- Ca$_4$Co$_3$Ir$_3$Pb$_2$ (R$\bar{3}$m), (0001) in-plane biaxial strain of +3%, no out-of-plane cell relaxation: r²SCAN DOS within ~0.4 eV of E$_F$ 0.678 states/eV per atom, spin polarisation in the vicinity of the Fermi level -19.16 %, largest local magnetic moment (spin contribution) 1.917 μB, energy relative to the unstrained structure 20.50 meV per atom, mean in-plane stress (negative in compression) 5.274 GPa
- BaSrPdAg$_3$Ga$_4$ (I2$_1$2$_1$2$_1$), +1.5% [001] uniaxial strain: r²SCAN DOS within ~0.4 eV of E$_F$ 0.509 states/eV per atom, energy relative to the unstrained structure 0.208 meV per atom, uniaxial stress σ (positive in tension) 0.320 GPa
- Mn$_5$Pt (Cmmm), [001]–[100] shear strain: +2.25%: r²SCAN DOS within ~0.4 eV of E$_F$ 0.790 states/eV per atom, largest local magnetic moment (spin contribution) 3.275 μB
- USn3 (P4/mmm), +4.5% biaxial strain in the (110) plane: MGGAC DOS within ~0.4 eV of E$_F$ 0.533 states/eV per atom, largest local magnetic moment (spin contribution) 2.629 μB
- MgMnCoPt (P4$_2$/mmc): r²SCAN DOS within ~0.4 eV of E$_F$ 0.616 states/eV per atom, spin polarisation in the vicinity of the Fermi level -41.25 %, largest local magnetic moment (spin contribution) 3.822 μB
- WSn$_2$ (Fddd): LDA DOS within ~0.4 eV of E$_F$ 0.460 states/eV per atom
- NiIn$_5$ (I4/mcm): GGA-PBEsol DOS within ~0.4 eV of E$_F$ 0.364 states/eV per atom, total energy with respect to the Pmma structure 17.17 meV per atom
- AgFeSnSe$_4$ (Imma), +1% (001) biaxial strain: r²SCAN DOS within ~0.4 eV of E$_F$ 0.271 states/eV per atom, spin polarisation in the vicinity of the Fermi level -35.68 %, largest local magnetic moment (spin contribution) 1.201 μB
- Cu$_2$GeSe$_3$ (Fdd2), external pressure of 6 GPa: GGA-PBEsol DOS within ~0.4 eV of E$_F$ 0.119 states/eV per atom
- Ta$_2$MnSe$_4$ (C2/m), ↑↑↓ spin order: LDA (VWN) DOS within ~0.4 eV of E$_F$ 0.470 states/eV per atom, spin polarisation in the vicinity of the Fermi level -2.28 %, largest local magnetic moment (spin contribution) 3.816 μB, ΔE vs. the calculation with initially parallel spins -48.65 meV per Mn atom
- Na$_2$PdNiO$_4$ (P2/m), ↑↑↓ spin order: GGA-PBEsol DOS within ~0.4 eV of E$_F$ 0.396 states/eV per atom, spin polarisation in the vicinity of the Fermi level 10.22 %, largest local magnetic moment (spin contribution) 1.422 μB, total energy relative to the ferromagnetically initialised calculation 12.14 meV per Ni atom
- FePd$_5$Sb (P4/mmm), -2.25% [110] uniaxial strain: mBEEF DOS within ~0.4 eV of E$_F$ 0.389 states/eV per atom, largest local magnetic moment (spin contribution) 3.574 μB
- Mn3Sn2 (Pnma): HSE12 DOS within ~0.4 eV of E$_F$ 0.277 states/eV per atom, spin polarisation in the vicinity of the Fermi level -0.72 %, largest local magnetic moment (spin contribution) 4.450 μB; vs measured: ordered moment 2.3 μB (powder, for Mn, neutron diffraction at low temperature)
- FeGa$_2$S$_4$ (P$\bar{3}$m1), AFM, alternating (10$\bar{1}$0) planes: SOGGA11 DOS within ~0.4 eV of E$_F$ 0.519 states/eV per atom, largest local magnetic moment (spin contribution) 3.110 μB
- LaCoGe (P4/nmm), magnetic ordering: ferromagnetic: HSE DOS within ~0.4 eV of E$_F$ 0.431 states/eV per atom, spin polarisation in the vicinity of the Fermi level -1.35 %, largest local magnetic moment (spin contribution) 1.830 μB
- Co21NiPt2 (Immm), at 6 GPa: rMS-RPBEl DOS within ~0.4 eV of E$_F$ 0.889 states/eV per atom, spin polarisation in the vicinity of the Fermi level -67.10 %, largest local magnetic moment (spin contribution) 1.828 μB
- Al$_2$TiN$_3$ (Cmmm): WC DOS within ~0.4 eV of E$_F$ 0.194 states/eV per atom
- ZrNbTi2V2Ru2 (P-4m2): GGA-PBEsol DOS within ~0.4 eV of E$_F$ 1.160 states/eV per atom, largest local magnetic moment (spin contribution) 1.001 μB
- In$_3$AsSb$_2$ (P$\bar{3}$m1), P$\bar{3}$m1 ordering, 17% unlike pairs: MS-PBEl DOS within ~0.4 eV of E$_F$ 0.521 states/eV per atom
- Sc$_3$Ag$_3$MnSe$_8$ (R$\bar{3}$m): HSE DOS within ~0.4 eV of E$_F$ 0.119 states/eV per atom, spin polarisation in the vicinity of the Fermi level 43.65 %, largest local magnetic moment (spin contribution) 3.890 μB
- Gd$_3$MgCd$_{12}$ (P$\bar{6}$m2): r²SCAN DOS within ~0.4 eV of E$_F$ 0.468 states/eV per atom, spin polarisation in the vicinity of the Fermi level -9.81 %, largest local magnetic moment (spin contribution) 7.330 μB
- Ti$_4$CoCu$_8$Al$_3$ (P4/mmm), external pressure of 16 GPa: MS-B86bl DOS within ~0.4 eV of E$_F$ 0.540 states/eV per atom, spin polarisation in the vicinity of the Fermi level 3.34 %, largest local magnetic moment (spin contribution) 1.568 μB
- Sc$_3$TiN$_2$ (P6$_3$/mmc), external pressure of 6 GPa: r²SCAN DOS within ~0.4 eV of E$_F$ 0.630 states/eV per atom
- Ruddlesden–Popper Sr$_3$Ru$_2$O$_7$ (I4/mmm), +2% (110) biaxial strain: r2SCAN+D3(BJ) DOS within ~0.4 eV of E$_F$ 0.267 states/eV per atom, spin polarisation in the vicinity of the Fermi level -82.34 %, largest local magnetic moment (spin contribution) 1.257 μB
- Pu$_3$Ge (P4mm): HSE DOS within ~0.4 eV of E$_F$ 0.575 states/eV per atom, largest local magnetic moment (spin contribution) 4.973 μB
- Sn$_6$Ge$_5$Si (P3m1), -1.6% (0001) biaxial strain: GGA-PBEsol DOS within ~0.4 eV of E$_F$ 0.215 states/eV per atom, mean in-plane stress (negative in compression) -1.608 GPa
- VPdPt (Fmm2): LDA DOS within ~0.4 eV of E$_F$ 0.786 states/eV per atom
- TaNbCo$_4$ (P6$_3$mc), magnetic ordering: ferromagnetic: r²SCAN DOS within ~0.4 eV of E$_F$ 1.179 states/eV per atom, spin polarisation in the vicinity of the Fermi level -18.58 %, largest local magnetic moment (spin contribution) 1.703 μB
- Pb3MgHg2Te6 (Cmmm), at 2 GPa: HSE DOS within ~0.4 eV of E$_F$ 0.241 states/eV per atom
- BaTa$_4$O$_6$ (P4/mmm): LAK DOS within ~0.4 eV of E$_F$ 0.171 states/eV per atom
- Sc$_6$AlN$_7$ (I4/mmm), external pressure of 6 GPa: optB88-vdW DOS within ~0.4 eV of E$_F$ 0.029 states/eV per atom
- Zn$_7$S$_5$Se$_2$ (C2/m): mBEEF DOS within ~0.4 eV of E$_F$ 0.095 states/eV per atom